| Crystal | Space group | System | Functional | Remark | Result | measured |
|---|---|---|---|---|---|---|
| tetragonal cesium sodium lithium selenide Cs4NaLi3Se4 | I-42m, tetragonal | - | PBEsol+SOC | - | computed band gap 2.12 eV | - |
| monoclinic cesium indium iodide Cs3In2I5 | C2/m, monoclinic | - | N12 | - | formation energy -1.03 eV per atom | - |
| orthorhombic magnesium lanthanum oxide MgLa2O4 | Imma, orthorhombic | - | PET-OMAD-S (machine-learned potential) | - | lowest optical phonon at the zone centre (negative if imaginary) -199.0 cm⁻¹ | - |
| cubic intermetallic TaCoCuAl | F-43m, cubic | - | WC | doubtful: the gap is so narrow that the bands may be crossed or inverted | computed smallest direct gap 0.690 eV | - |
| chalcopyrite zinc germanium arsenide | I-42d, tetragonal | - | DFT-r2SCAN | - | volume 22.5 Å³ per atom | volume = 22.40 Å³/atom (diffraction) |
| Cu2AgZn | P4/mmm | - | DFT-HSE06 | - | density of states within about 0.2 eV of the Fermi level 0.246 states/eV per atom | - |
| tetragonal Sn3Ge2C | I-4m2, tetragonal | +2% strain along [001], no Poisson relaxation | PET-OMAD-S (machine-learned potential) | - | lowest optical phonon at the zone centre (negative if imaginary) 43.48 cm⁻¹ | - |
| monoclinic indium gallium aluminum phosphide InGa2AlP4 | C2/m, monoclinic | lattice fixed to that of InGa2AlAs4 | optB88-vdW | - | density of states within about 0.2 eV of the Fermi level 0.378 states/eV per atom | - |
| PtPdNi2Si2 | P4mm | - | DFT-HSE06 | - | computed band gap 0.00 eV | - |
| trigonal CrTiSi3C5 | P3m1, trigonal | biaxially strained by +1% in the (0001) plane, cell otherwise fixed | DFT-r2SCAN | - | mean distance to the nearest neighbour 1.920 Å; shortest distance from Ti to its first shell of neighbours 1.996 Å; longest distance from Ti to its first shell of neighbours 2.098 Å | - |
| monoclinic intermetallic AgAl | Pm, monoclinic | - | r²SCAN+SOC | - | volume 16.4 Å³ per atom | AgAl (R-3m): volume = 17.18 Å³/atom (diffraction) |
| orthorhombic silicon carbide | Pnnm, orthorhombic | - | M05-2X | - | computed band gap 3.72 eV | SiC (4H, P63mc): band gap = 3.25 eV (298 K) |
| MnP-type palladium monosilicide | Pnma, orthorhombic | biaxially strained by -3% in the (001) plane, cell otherwise fixed | DFT-PBEsol | - | density of states within about 0.2 eV of the Fermi level 0.266 states/eV per atom; energy relative to the unstrained cell 33.06 meV/atom; mean in-plane stress, positive in tension -13.10 GPa | - |
| Ti4WCo5 | P4/mmm | - | DFT-PBEsol | - | formation energy -0.29 eV per atom | - |
| orthorhombic Ba4SiGeO8 | Pmn21, orthorhombic | at p = 8 GPa | DFT-PBEsol | without LO-TO splitting | highest zone-center phonon frequency 929 cm⁻¹ | - |
| tetragonal magnesium mercury oxide MgHg3O4 | I4/mmm, tetragonal | - | MACE-MPA-0 (machine-learned potential) | - | lowest optical phonon at the zone centre (negative if imaginary) 43.82 cm⁻¹ | - |
| trigonal francium potassium bromide Fr2KBr3 | P-3m1, trigonal | - | r²SCAN+D3(BJ) | - | volume 45.0 Å³ per atom | - |
| La3SbBiAs | C2/c | at 1 GPa | DFT-HSE06 | - | density of states within about 0.4 eV of the Fermi level 0.102 states/eV per atom | - |
| rhombohedral GeCrTe3 | R-3, rhombohedral | - | DFT-r2SCAN | - | net magnetic moment 0.60 μB per atom | net moment = 0.6 μB/atom (roughly, at 2 K, by SQUID magnetometry, on a single crystal) |
| trigonal zirconium tantalum gallium carbide ZrTaGaC | P-3m1, trigonal | - | PBEsol+SOC | - | density of states within about 0.2 eV of the Fermi level 0.303 states/eV per atom | - |
| monoclinic GaAl3P2Sb2 | Cm, monoclinic | - | DFT-r2SCAN | - | formation energy -0.42 eV per atom | - |
| tetragonal barium pernitride | I4/mmm, tetragonal | - | PET-OMAD-S (machine-learned potential) | - | volume 17.9 Å³ per atom | BaN2 (C2/c): volume = 18.39 Å³/atom (295 K, diffraction) |
| Ca2Cu2PAs | P-6m2 | - | MACE-MPA-0 (machine-learned potential) | - | formation energy -0.83 eV per atom | - |
| cubic strontium aluminum iron oxide Sr6AlFeO2 | Fm-3m, cubic | -1.5% axial strain in the [111] direction | DFT-HSE06 | doubtful: the run may have ended in a false, metastable or unconverged electronic or spin state | net magnetic moment 0.14 μB per atom | - |
| tetragonal copper indium aluminum sulfide Cu2InAlS4 | I-42m, tetragonal | -4.5% axial strain in the [001] direction | AM05 | - | lowest optical phonon at the zone centre (negative if imaginary) 67.75 cm⁻¹ | - |
| InB3As2SbP | Pm | - | DFT-PBEsol | without LO-TO splitting | highest zone-center phonon frequency 734 cm⁻¹ | - |
| tetragonal ruthenium palladium nickel germanide RuPd2NiGe2 | P-4m2, tetragonal | +0.5% axial strain in the [001] direction | DFT-r2SCAN | - | density of states within about 0.2 eV of the Fermi level 0.737 states/eV per atom; energy relative to the unstrained cell 0.200 meV/atom; uniaxial stress, positive in tension 0.723 GPa | - |
| CdZn3SeS2Te | Cm | - | DFT-HSE06 | - | volume 24.2 Å³ per atom | - |
| K2InBiBr6 | R3 | - | PET-OMat-S (machine-learned potential) | - | shear modulus (Hill average) 4.79 GPa; Young's modulus (Hill average) 12.82 GPa; elastic constant C11 21.46 GPa; elastic constant C12 11.62 GPa; elastic constant C13 10.62 GPa; elastic constant C33 14.32 GPa | - |
| tetragonal W2GeSi3 | P4mm, tetragonal | - | DFT-r2SCAN | - | resistivity times mean free path, ρλ (along c) 44.34 10⁻¹⁶ Ω m² | - |
| monoclinic CdSnGeZnO4 | Pm, monoclinic | - | DFT-PBEsol | - | mean electron effective mass 0.19 electron masses | - |
| rhombohedral CdZn4Se4Te | R3m, rhombohedral | (11-20) plane strained biaxially by +1.6% | SOGGA | - | volume 24.7 Å³ per atom | - |